PET-OMAD-S (machine-learned potential) predicts that In3GaTe3Se (Immm) has a lowest optical phonon at the zone centre (negative if imaginary) of -71.81 cm⁻¹. GW (G₀W₀@PBE) gives cubic CsPbBr3 (at p = 2 GPa) a theoretical band gap of 2.25 eV. PET-MAD-S 1.6 (machine-learned potential) gives CdTe (-1.5% [111] uniaxial strain) (remark: without LO-TO splitting) a highest zone-center phonon frequency of 136 cm⁻¹. In the lab, unstrained CdTe (F-43m) shows a highest zone-centre phonon of 141 cm⁻¹ (Raman scattering). PBEsol predicts that Li6PBi (P-6m2, hexagonal) (remark: doubtful: the gap is so narrow that the bands may be crossed or inverted) has a theoretical band gap of 0.12 eV. PBE predicts that thortveitite-type In2Si2O7 has a volume of 12.5 Å³ per atom. In experiments on In2Si2O7 (C2/m), the volume is 11.89 Å³/atom (300 K, diffraction). SevenNet-0 (machine-learned potential) gives a sheet of VSe2 (remark: without LO-TO splitting) a highest zone-center phonon frequency of 275 cm⁻¹. PBEsol gives a sheet of Bi4Sb2Te9 an electron affinity of 4.39 eV. PBE predicts that In5GaAlN7 (R3m, rhombohedral) (biaxially strained by +2.4% in the (0001) plane) has an energy relative to the unstrained cell of 13.52 meV/atom and a mean in-plane stress, positive in tension of 5.993 GPa. LDA predicts that Pb4CGe3 (Amm2, orthorhombic) has a bulk modulus of 54 GPa. PBEsol predicts that CdZnW2O8 (P2, monoclinic) (biaxially strained by -1.5% in the (100) plane) has a mean electron effective mass of 1.82 electron masses. PBE gives Sr2ZrSnO6 (I4/m, tetragonal) (biaxially strained by -1% in the (110) plane) (remark: doubtful) a hole mass (harmonic mean over directions) of 2.422 m_e. r2SCAN gives MoSi2-type Hf2Cu (I4/mmm) (+1.6% biaxial strain in the (001) plane, other dimensions held) a density of states within about 0.2 eV of the Fermi level of 0.489 states/eV per atom, a mean Fermi velocity of 3.826 10⁵ m/s, an energy relative to the unstrained cell of 8.192 meV/atom and a mean in-plane stress, positive in tension of 4.327 GPa. MACE-MPA-0 (machine-learned potential) predicts that BaEuRu4Al6 (P6/mmm, hexagonal) (remark: doubtful: it relaxed to a cell whose proportions differ from the given one's by over 8%) has a volume of 19.0 Å³ per atom. optB88-vdW predicts that ordered Mg0.5Hg0.5I2 (P-4m2, tetragonal) (biaxially strained by +0.75% in the (001) plane) has a theoretical smallest direct gap of 1.802 eV. LDA predicts that a sheet of GeBiSbS4 (remark: doubtful) has an ionization potential of 6.41 eV. r2SCAN+D3(BJ)-ATM+SOC gives In2AlNAs2 (Imm2, orthorhombic) a theoretical band gap of 0.00 eV. SevenNet-0 (machine-learned potential) gives Cd3HgS3Se (P3m1) a shear modulus (Hill average) of 13.65 GPa, a Young's modulus (Hill average) of 37.44 GPa, an elastic constant C11 of 67.24 GPa, an elastic constant C12 of 41.54 GPa, an elastic constant C13 of 34.98 GPa and an elastic constant C33 of 77.86 GPa. LDA gives Pb4SSeTe2 (C2/m, monoclinic) a formation energy of -0.46 eV per atom. MACE-MPA-0 (machine-learned potential) gives Lu4CoSn8 (Pmm2, orthorhombic) (biaxially strained by +1% in the (001) plane) an energy relative to the unstrained cell of 1.403 meV/atom and a mean in-plane stress, positive in tension of 0.927 GPa. GFN1-xTB (tight binding) gives Si3C (R3m) (at 10 GPa) (remark: doubtful: it relaxed to a cell whose proportions differ from the given one's by over 8%) a density of states within about 0.2 eV of the Fermi level of 0.167 states/eV per atom and a mean Fermi velocity of 4.175 10⁵ m/s. PBEsol predicts that Li2CuBr3 (P-3m1, trigonal) has a formation energy of -1.17 eV per atom. MACE-MPA-0 (machine-learned potential) predicts that SrGdCuO4 (I4mm, tetragonal) has a bulk modulus of 133 GPa. PBEsol predicts that CoFe (Cmmm) (at 6 GPa) has a volume of 10.6 Å³ per atom. In the lab, CoFe (Pm-3m) at ambient pressure shows a volume of 11.66 Å³/atom (diffraction). PET-OMat-S (machine-learned potential) predicts that Zr6GaSn (P-6m2, hexagonal) (remark: without LO-TO splitting) has a highest zone-center phonon frequency of 209 cm⁻¹.